SrCaRu2O6 (I-42m), -1.6% biaxial strain in the (001) plane
functional: r2SCAN meta-GGA
strain perpendicular to the (001) plane: 1.243 %

LiInO2 (P63/mmc)
functional: r2SCAN meta-GGA
density ρ: 4.719 g/cm^3
nearest-neighbor distance averaged over all atoms: 1.880 Å
unit cell dimension a: 3.293 Å
c lattice constant: 11.53 Å
d_min(In–any atom): 2.201 Å

VSe2 (P-3m1)
functional: DFT-LDA
remark: not the ground state
lowest zone-center optical phonon frequency (negative if imaginary): 153.6 1/cm

Hf2ZrS4Se2, sheet
functional: HSE06@PBE
theoretical electronic band gap: 1.85 eV

NbN (I41md)
functional: DFT (PBEsol)
Hill shear modulus: 249.8 GPa
Hill Young's modulus EH: 601.6 GPa
elastic constant C11: 733.2 GPa
elastic constant C12: 158.0 GPa
elastic constant C13: 154.4 GPa
lab value: NbN (hexagonal epsilon, P63/mmc): shear modulus 201 GPa (ceramic, 300 K, ultrasonic measurements); NbN (ε, hexagonal, P63/mmc): Young's modulus 480 GPa

SnSb2O6 (R3), +1.5% uniaxial strain along [11-20]
functional: HSE06@PBE
theoretical direct band gap: 3.076 eV

SnGe3Te4 (Pm)
functional: DFT-LDA
theoretical direct band gap: 0.242 eV

WMoSe4 (Pmmn), (010)-plane biaxial strain: +0.5%
functional: PBE+D3(BJ)
remark: doubtful: the k-points may have missed a band edge, or a crossing of bands
CBM effective mass: 0.76 m0

NaBiTi2O6 (P4mm)
functional: DFT-LDA
remark: doubtful: it includes the strain energy of another functional's geometry
ΔHf: -2.72 eV/atom

M'-LuTaO4
functional: WC
E − E(P-4m2): -161.9 meV/atom

Zn2InScO5 (P63/mmc)
functional: RPBE
theoretical direct band gap: 1.906 eV

NaScHf2O6 (I-42m), at 16 GPa
functional: optB86b-vdW
remark: doubtful
CBM effective mass: 3.55 m0

NbWS4 (Cm)
functional: PBE+D3(BJ)
ΔHf: -1.06 eV/atom

bcc Ag
functional: revTPSS
remark: doubtful: it includes the strain energy of another functional's geometry
E − E(R-3m): 31.28 meV/atom

A15 Nb3Al (Pm-3n), +0.5% biaxial strain in the (110) plane
functional: DFT (PBEsol)
remark: doubtful
E_strain: -1.718 meV/atom

RuCo3Si4 (R3), shear strain of +5.4% between the [1-100] and [0001] directions
functional: DFT (PBEsol)
magnetic moment: 0.10 Bohr magnetons per atom

WN (P63mc), under biaxial strain of -3.6% in the (0001) plane, other dimensions fixed
functional: DFT (PBE)
remark: without LO-TO splitting
highest phonon wavenumber at q = 0 (without LO–TO splitting): 797 1/cm

tetragonal Ruddlesden-Popper Sr3Hf2O7 (I4/mmm), at 3 GPa
functional: r2SCAN meta-GGA
unit cell dimension a: 4.070 Å
c lattice constant: 20.76 Å
density ρ: 7.069 g/cm^3
nearest-neighbor distance averaged over all atoms: 2.170 Å
shortest Hf–neighbor distance in the first coordination shell: 2.035 Å
d_max from Hf to its first coordination shell: 2.064 Å

B2 VFe, (001)-plane biaxial strain: -0.5%
functional: DFT (PBEsol)
theoretical electronic band gap: 0.00 eV

Ge2SnSiN4 (I-4)
functional: DFT (PBE)
remark: doubtful
electronic DOS in a window of about ±0.2 eV centered on the Fermi energy: 0.148 states/eV per atom

WMoS4 (P-6m2), uniaxial [0001] strain of +1.5%, laterally clamped
functional: HSE06@PBE
theoretical electronic band gap: 1.49 eV
lab value: unstrained WMoS4 (alloy, P63/mmc): band gap 1.4 eV (photoluminescence at ambient conditions)

AgI (Fm-3m)
functional: DFT (PBEsol)
unit cell dimension a: 5.985 Å
density ρ: 7.275 g/cm^3
nearest-neighbor distance averaged over all atoms: 2.992 Å
shortest I–neighbor distance in the first coordination shell: 2.992 Å
d_max from I to its first coordination shell: 2.992 Å
lab value: AgI (β, wurtzite, P63mc): density 5.67 g/cm³

CaMg2Sb2 (P-3m1), -1% uniaxial strain along [11-20]
functional: DFT (PBE)
static εr: 17.5

rhombohedral Sb, at 4.5 GPa
functional: DFT (PBE)
theoretical electronic band gap: 0.00 eV
lab value: Sb (amorphous) at ambient pressure: band gap 0.1 eV

Hf5C2N3 (R-3m), -1.5% biaxial strain in the (0001) plane
functional: SevenNet-l3i5 (machine-learned potential)
average volume per atom: 11.8 Å^3/atom

Mg6S2Se3Te (P3m1)
functional: DFT (PBE)
remark: doubtful: it includes the strain energy of another functional's geometry
ΔHf: -1.21 eV/atom

NaAg2AsS4 (I-42m), lattice fixed to that of NaAg2SbS4
functional: DFT-LDA
nearest-neighbor distance averaged over all atoms: 2.368 Å
avg. NN distance at the As site (4 neighbors): 2.218 Å

CuSbS2 (R-3m)
functional: DFT (PBEsol)
average volume per atom: 18.1 Å^3/atom
lab value: CuSbS2 (Pnma): volume 20.69 Å³/atom (diffraction)

NaCu3O2 (R-3m)
functional: SevenNet-l3i5 (machine-learned potential)
average volume per atom: 15.0 Å^3/atom

Al2Ta3C5 (C2/m)
functional: rVV10
electronic DOS in a window of about ±0.2 eV centered on the Fermi energy: 0.181 states/eV per atom

Ni4N (R-3m)
functional: SevenNet-0 (machine-learned potential)
average volume per atom: 9.9 Å^3/atom

SnO2 (P3221)
functional: DFT-LDA
ΔHf: -1.62 eV/atom
lab value: SnO2 (rutile, P42/mnm): formation enthalpy -138.8 kcal/mol